| formula | symmetry | system | method | remark | result | lab value |
|---|---|---|---|---|---|---|
| trirutile magnesium antimonate | - | F$_{O}$ (site 1 of 2), 1/24 substitution | r²SCAN | - | calculated widest gap near the Fermi level 1.731 eV; calculated gap between filled and empty levels 0.000 eV | undoped MgSb2O6 (P42/mnm): band gap 4.05 eV (powder, UV-vis diffuse reflectance) |
| arsenic triiodide | - | Cd$_{As}$ in a sheet, 1/8 substitution | HSE06 | - | calculated widest gap near the Fermi level 2.677 eV; calculated gap between filled and empty levels 0.142 eV; largest spin moment on one atom 0.036 μB | - |
| trigonal MoWSSe$_3$ | #156 | - | rVV10 | - | calculated widest gap near the Fermi level 0.691 eV; calculated gap between filled and empty levels 0.691 eV | - |
| gallium telluride | - | Ga$_{Te}$[0] in a sheet, 36-site supercell | PBEsol | - | calculated widest gap near the Fermi level 0.773 eV; calculated gap between filled and empty levels 0.000 eV | - |
| NaLiTa2O6 | R3 | - | mBJ | - | calculated widest gap near the Fermi level 4.668 eV; calculated gap between filled and empty levels 4.668 eV | - |
| hexagonal As1 Br2 Rb1 Sn2 | P-6m2 | point defect S<sub>Br</sub>, 1-in-8 replacement | HSE06 | doubtful | calculated widest gap near the Fermi level 0.315 eV; net spin moment of the cell 0.500 μB; largest spin moment on one atom 0.041 μB | - |
| monoclinic ZnMgO$_2$ | #8 | - | PBE0@PBE | - | calculated widest gap near the Fermi level 4.635 eV; calculated gap between filled and empty levels 4.635 eV | Mg0.5Zn0.5O (alloy): band gap 4.5 eV (film) |
| orthorhombic Al$_4$Bi$_2$O$_9$ | #55 | V$_{O}$[0] (site 2 of 4), 30-site supercell | PBE | - | calculated widest gap near the Fermi level 1.566 eV; calculated gap between filled and empty levels 1.050 eV | - |
| SnGeSiN4 | Pm | neutral Ge vacancy (site 1 of 2), 28-atom cell | rSCAN | doubtful | calculated widest gap near the Fermi level 0.361 eV | - |
| monoclinic silica | #5 | B$_{Si}$ (site 1 of 3), 1/8 substitution | PBE | - | calculated widest gap near the Fermi level 5.310 eV; calculated gap between filled and empty levels 0.328 eV | undoped SiO2 (phase not stated): band gap 9.0 eV (300 K) |
| orthorhombic Zn$_3$MgTe$_4$ | #38 | Sb$_{Te}$ (next to 1 Mg and 3 Zn), doped with 25% antimony and biaxially strained by -0.75% in the (001) plane | LDA (VWN) | - | calculated widest gap near the Fermi level 0.584 eV; calculated gap between filled and empty levels 0.000 eV | undoped Zn3MgTe4 (alloy, F-43m): band gap 2.4 eV (UV-vis-NIR transmittance) |
| monoclinic Mo$_2$WS$_3$Se$_3$ | #8 | V$_{S}$[0] (site 1 of 3), 27-site supercell | HSE06@PBE | - | calculated widest gap near the Fermi level 0.823 eV; calculated gap between filled and empty levels 0.823 eV | - |
| monoclinic Ge$_3$SiO$_8$ | #10 | N$_{O}$ (site 3 of 4), N doping level: 3.12% | LDA | - | calculated widest gap near the Fermi level 1.036 eV; calculated gap between filled and empty levels 0.565 eV | - |
| rock-salt silver chloride | - | - | PBEsol | - | calculated widest gap near the Fermi level 0.732 eV; calculated gap between filled and empty levels 0.732 eV | band gap 3.2 eV (298 K) |
| trigonal Cd$_6$SSe$_3$Te$_2$ | #156 | V$_{Te}$[0] (site 1 of 2), 36-site supercell | HSE06 | - | calculated widest gap near the Fermi level 0.941 eV; calculated gap between filled and empty levels 0.941 eV | - |
| monoclinic Ge$_2$SSe$_3$ | #5 | Se$_{i}$[0], 48-site supercell | HSE06 | - | calculated widest gap near the Fermi level 2.624 eV; calculated gap between filled and empty levels 2.624 eV | - |